{"formula": "MoPd7", "sg": "Fm-3m", "xc": "r²SCAN", "calculated band gap [eV]": 0.00}
{"formula": "Mg3Ga4O9", "sg": "Cmm2", "xc": "HSE", "calculated band gap [eV]": 3.48}
{"formula": "Sr2MgB2O6", "sg": "C2/m", "experimental value": "optical gap = 7.21 eV (single crystal, UV cut-off edge in transmission)", "xc": "evGW0", "calculated band gap [eV]": 8.30}
{"formula": "Ca2CoO3", "sg": "Immm", "xc": "HSE", "calculated band gap [eV]": 2.43}
{"formula": "Cr2MgSe4", "sg": "Fd-3m", "xc": "HSE", "calculated band gap [eV]": 1.56}
{"formula": "LaP2", "sg": "Cc", "xc": "r2SCANh", "calculated band gap [eV]": 1.13}
{"formula": "Rh2TcTi3", "sg": "P-3m1", "xc": "r²SCAN", "calculated band gap [eV]": 0.00}
{"formula": "CdCaSe2", "sg": "P-4m2", "xc": "HSE", "calculated band gap [eV]": 2.57}
{"formula": "bismuth diselenide (BiSe2)", "sg": "C2/m", "xc": "HSE", "calculated band gap [eV]": 1.26}
{"formula": "MoLuC2", "sg": "Pnma", "xc": "r²SCAN", "calculated band gap [eV]": 0.00}
{"formula": "ReCaN3", "sg": "C2/c", "xc": "HSE", "calculated band gap [eV]": 2.82}
{"formula": "alpha-Na2PtO3", "sg": "C2/c", "xc": "TASK", "calculated band gap [eV]": 2.16}
{"formula": "tetragonal silver gallium disulfide", "experimental value": "band gap = 2.7 eV", "xc": "r2SCANh", "calculated band gap [eV]": 2.26}
{"formula": "CdMg3Te4", "sg": "P-4m2", "experimental value": "CdMg3Te4 (alloy, F-43m): band gap = 2.8 eV (film)", "xc": "HSE", "calculated band gap [eV]": 2.77}
{"formula": "MgY2S3", "sg": "P-3m1", "xc": "r²SCAN", "calculated band gap [eV]": 0.00}
{"formula": "V4Mg2O9", "sg": "C2/c", "xc": "HSE", "calculated band gap [eV]": 1.10}
{"formula": "SnRb2P2", "sg": "Ibam", "xc": "HSE", "calculated band gap [eV]": 2.07}
{"formula": "beta-mercury(II) chromate", "xc": "r2SCAN+rVV10", "calculated band gap [eV]": 1.70}
{"formula": "aluminium monosulfide (AlS)", "sg": "P6_3/mmc", "xc": "HSE", "calculated band gap [eV]": 2.09}
{"formula": "SnMgAsP", "sg": "I2_12_12_1", "xc": "r2SCAN+rVV10", "calculated band gap [eV]": 1.39}
{"formula": "FeZnO4", "sg": "P2/c", "xc": "r²SCAN", "calculated band gap [eV]": 0.17}
{"formula": "V4Sc2O9", "sg": "P-3c1", "xc": "HSE", "calculated band gap [eV]": 2.50}
{"formula": "Ni6O7", "sg": "R-3", "xc": "r²SCAN", "calculated band gap [eV]": 0.00}
{"formula": "SiS2", "sg": "P21/c", "xc": "HSE", "calculated band gap [eV]": 4.13}